When a Ba0.9Ta0.1O1.15 gate dielectric on MoTe2 monolayer is calculated with r²SCAN (remark: a learned potential made the glass; this method failed its lab check), the dielectric film density is 5.373 g/cm³ and the ε_inf (insulator) is 3.541. We ran r²SCAN on Ag3PtHf2 (space group P4mm) and found that its Vzz at the Pt nucleus is -16.1 ×10²¹ V/m² and its platinum electric field gradient (EFG) asymmetry parameter is 0.00. When W2Co3Rh3 (space group Amm2) is calculated with r²SCAN with spin–orbit coupling, the magnetocrystalline anisotropy constant is 0.51 MJ/m³ and the anisotropy energy E_ani is 0.11 meV per magnetic atom. When SbTeI (space group C2/m) is calculated with revTPSS, the E_form is -0.25 eV/atom. Experimentally, SbTeI (C2/m) has a formation enthalpy of -55.9 kJ/mol (at 298 K, by electromotive force measurements). When C3H10Br3HgN (space group P21/c) is calculated with r²SCAN+rVV10, the Vzz at the Hg nucleus is 35.3 ×10²¹ V/m² and the mercury electric field gradient (EFG) asymmetry parameter is 0.19. When a cubic C(110)/rhombohedral B6P(10-11) stack is calculated with r²SCAN+rVV10, the work of separation (WoS) is 3.82 J/m2 and the interface dipole barrier is 0.01 eV. When LaCo2In5 (space group Immm) is calculated with r²SCAN with spin–orbit coupling, the magnetocrystalline anisotropy constant is 0.41 MJ/m³ and the anisotropy energy E_ani is 0.22 meV per magnetic atom. We ran r²SCAN+U on Al2EuS4 (space group Cccm) and found that its Curie–Weiss temperature is -0.35 K. We ran r²SCAN with HSE06 band edges on substitutional Sb (Sb(Si)) in open-framework Si (Si24) (site 8f at 0 0.24 0.05, in the growth that favours it most) (remark: further charges may be stable) and found that its defect formation energy E^f for a mid-gap Fermi level is 0.79 eV. We ran r²SCAN on the 197Au Mössbauer effect in SnZnAu2 (space group Pmmn) and found that its gold quadrupole splitting Δ is 2.15 mm/s, its Vzz at the Au nucleus is 17.7 ×10²¹ V/m² and its gold electric field gradient (EFG) asymmetry parameter is 0.98. When Ni9Mn2Cr (space group P4/mmm) is calculated with r²SCAN with spin–orbit coupling, the magnetocrystalline anisotropy constant is 0.022 MJ/m³ and the anisotropy energy E_ani is 0.0017 meV per magnetic atom. When Pt8NiV2 (space group Immm) is calculated with r²SCAN with spin–orbit coupling, the magnetocrystalline anisotropy constant is 0.40 MJ/m³ and the anisotropy energy E_ani is 0.41 meV per magnetic atom.